Simulation summary

## Bi₅SbSeTe₈, freestanding sheet, +2% biaxial strain in its plane
GGA-PBE results
ionization energy: 5.4 eV

## ordered CdSe₀.₂₅S₀.₂₅Te₀.₅ [Pm]
LAK results
mean electron effective mass: 0.13 m_e

## TaMoS₂Se₂ [P6̄m2], -3% biaxial strain in the (0001) plane
PBE+D3(BJ) results
energy relative to the unstrained cell: 28.03 meV/atom
mean in-plane stress, positive in tension: -7.602 GPa

## Cd₃BN₃ [P4/mmm]
GGA-PBEsol results
density of states within about 0.2 eV of the Fermi level: 0.082 states/eV per atom

## Fe₃C₂ [Pnma]
GGA-PBE results
volume: 8 Å³/atom

## MgAgAs-type LuNiSb
MACE-MPA-0 (machine-learned potential) results
volume: 20 Å³/atom
experimental value: volume 20.04 Å³/atom (diffraction)

## InBiSe [P3m1]
GGA-PBEsol results
lattice constant a: 4.088 Å
lattice constant c: 22.59 Å
density: 8.183 g/cm³
mean distance to the nearest neighbour: 2.971 Å

## PtNiSi₂ [Pmc2₁], +2.4% biaxial strain in the (010) plane
RPBE results
remark: doubtful: the average over energy may be far from the value at the Fermi level itself, and can even change the other way
density of states within about 0.4 eV of the Fermi level: 0.278 states/eV per atom

## SnGeSi [Cm], +2.4% biaxial strain in the (100) plane
PET-OMat-S (machine-learned potential) results
energy relative to the unstrained cell: 9.382 meV/atom
mean in-plane stress, positive in tension: 2.338 GPa

## In3GaP4 [I-43m]
PET-MAD-S 1.6 (machine-learned potential) results
lowest optical phonon at the zone centre (negative if imaginary): 21.98 cm⁻¹

## Zn₃PAs [Pmm2]
MACE-MPA-0 (machine-learned potential) results
bulk modulus: 65 GPa

## ordered Ta₀.₅Nb₀.₅VO₅ [Amm2], +3% biaxial strain in the (001) plane, other dimensions held
GGA-PBE results
mean distance to the nearest neighbour: 1.782 Å
shortest distance from O to its first shell of neighbours: 1.716 Å
longest distance from O to its first shell of neighbours: 2.003 Å